formula & space group & system & method & remark & result & experimental value \\
\hline
HfZrSeO5 & Pm & ε_[010] = -1.5%, uniaxial & HSE06+D3 & doubtful: the differences between the cells may be largely numerical noise or rounding & electron effective mass 0.57 mₑ & - \\
Sc3Hf2TaPt6 & Cmmm & - & DFT (LDA) & - & calculated bandgap 0.0 eV & - \\
Hf3SSeTe4 & P3m1 & at 8 gigapascals & DFT-r2SCAN & - & calculated bandgap 0.0 eV & - \\
La3YSc2O9 & P3m1 & - & DFT-HSE06 & - & ρ_calc 5.803 g/cm^3; mean NN distance 2.248 Å; a-axis length 3.729 Å; c lattice constant 17.57 Å; mean Sc-site bond distance (CN = 4) 2.137 Å & - \\
BAl2P2As & P3m1 & - & DFT-PBEsol & - & hole effective mass mh* harmonically averaged over directions 0.318 mₑ & - \\
YRu3AlSn & P6/mmm & - & DFT (LDA) & - & volume per atom 18 Å³/atom & - \\
SrCd5Se6 & C2/m & - & DFT-r2SCAN & doubtful & hole effective mass mh* harmonically averaged over directions 0.474 mₑ & - \\
D022 NbAl3 & I4/mmm & - & HISS & - & volume per atom 16 Å³/atom & - \\
SrLiP & P63/mmc & - & MACE-MPA-0 (machine-learned potential) & - & volume per atom 22 Å³/atom & - \\
MoAgPt & Cmmm & - & EAM (force field) & doubtful: it relaxed to a cell whose proportions differ from the given one's by over 8% & bulk modulus B0 136 GPa & - \\
Pd7Pb & Fm-3m & at 4 GPa & DFT-HSE06 & - & near-Fermi-level density of states (DOS, window half-width ≈ 0.2 eV) 0.761 states/eV per atom & - \\
Au6CdBi & Pmm2 & - & DFT-PBEsol & - & ρ_calc 16.69 g/cm^3; mean NN distance 2.894 Å; a-axis length 4.735 Å; b-axis lattice constant 6.093 Å; c lattice constant 5.185 Å; mean Cd-site bond distance (CN = 12) 2.954 Å & - \\
Al4ZrGeS10 & Amm2 & (100)-plane biaxial strain: +1% & DFT-r2SCAN & - & a-axis length 11.62 Å; b-axis lattice constant 4.822 Å; c lattice constant 11.96 Å; ρ_calc 2.936 g/cm^3; mean NN distance 2.374 Å; shortest bond length from Ge to its first coordination sphere 2.279 Å & - \\
La2YScO6 & P21/c & (001)-plane biaxial strain: -0.8% & DFT-r2SCAN & - & calculated Eg (direct) 4.872 eV & - \\
B2S3 & P3121 & - & DFT-r2SCAN & - & volume per atom 18 Å³/atom & B2S3 (P21/c): volume 20.04 Å³/atom (diffraction) \\
dhcp Al & - & (0001)-plane biaxial strain: +2.25% & DFT-r2SCAN & - & calculated bandgap 0.0 eV & unstrained Al (Fm-3m): band gap 0 eV (a metal, no gap) \\
PtRh3Al4 & Im-3m & - & HISS & - & near-Fermi-level density of states (DOS, window half-width ≈ 0.2 eV) 0.344 states/eV per atom & - \\
Pb3Se2Te & P2/m & - & DFT-HSE06 & - & calculated Eg (direct) 0.642 eV & - \\
Mn2Ir3Ge & P-3m1 & at 6 gigapascals & DFT-r2SCAN & - & near-Fermi-level density of states (DOS, window half-width ≈ 0.2 eV) 0.291 states/eV per atom; Hill-averaged shear modulus GH 110.6 GPa; Young's modulus E in the Hill approximation 292.1 GPa; C11 439.6 GPa; C12 208.3 GPa; C13 170.4 GPa & - \\
Y2CoPdC & P4/mmm & +2% biaxial strain in the (001) plane & DFT-r2SCAN & - & calculated bandgap 0.0 eV & - \\
Ca3Ga2O6 & I4/mmm & ε_[100] = -1%, uniaxial & DFT-r2SCAN & - & c lattice constant 19.05 Å; ρ_calc 4.359 g/cm^3; mean NN distance 2.007 Å; shortest bond length from O to its first coordination sphere 1.860 Å; longest O bond length in the first coordination shell 1.937 Å; mean transverse normal strain 0.467 % & - \\
YCo2NiGa4 & R-3m & ε_[0001] = -0.5%, uniaxial & HISS & - & near-Fermi-level density of states (DOS, window half-width ≈ 0.2 eV) 0.341 states/eV per atom & - \\
ZnAl2SnN4 & P1 & - & PET-OMat-S (machine-learned potential) & - & bulk modulus B0 156 GPa & - \\
La4Bi3Te & P2/c & -1% biaxial strain in the (100) plane & DFT-r2SCAN & - & near-Fermi-level density of states (DOS, window half-width ≈ 0.4 eV) 0.348 states/eV per atom; E_strain 1.795 meV/atom; ⟨σ∥⟩ (tension positive) -0.796 GPa & - \\
GeBi2Se2Te2 & R-3m & at 4 gigapascals & DFT (LDA) & - & near-Fermi-level density of states (DOS, window half-width ≈ 0.2 eV) 0.395 states/eV per atom & - \\
C14H10N4Se4 & P-1 & at 1 GPa & rVV10 & - & ρ_calc 2.600 g/cm^3; mean NN distance 1.230 Å; mean radius of the first coordination shell around the selenium site 1.894 Å & - \\
Mg2RhAl & P63/mmc & - & PBEsol+DMFT & - & calculated bandgap 0.0 eV & - \\
Ag2CeN2 & P-3m1 & - & PET-OMat-S (machine-learned potential) & - & bulk modulus B0 109 GPa & - \\
ordered Mg0.5Cd0.5Se & P-3m1 & - & DFT-PBEsol & - & C33 130.1 GPa; C44 14.48 GPa; νH 0.353; longitudinal wave speed cL in a polycrystal 4.113 km/s; isotropic aggregate VS 1.961 km/s; Debye temperature (elastic) 236.1 K & - \\
NaLi2CrF6 & R-3 & on the lattice of NaLi2MoF6 & DFT-HSE06 & - & calculated bandgap 5.9 eV & - \\
FePt4Zn & P4/mmm & - & DFT-HSE06 & - & near-Fermi-level density of states (DOS, window half-width ≈ 0.2 eV) 0.354 states/eV per atom; spin polarisation in the vicinity of the Fermi level -19.88 %; highest spin moment of any atom 3.570 Bohr magnetons & - \\
UAg2 & Cmcm & - & DFT-PBEsol & - & calculated bandgap 0.0 eV & - \\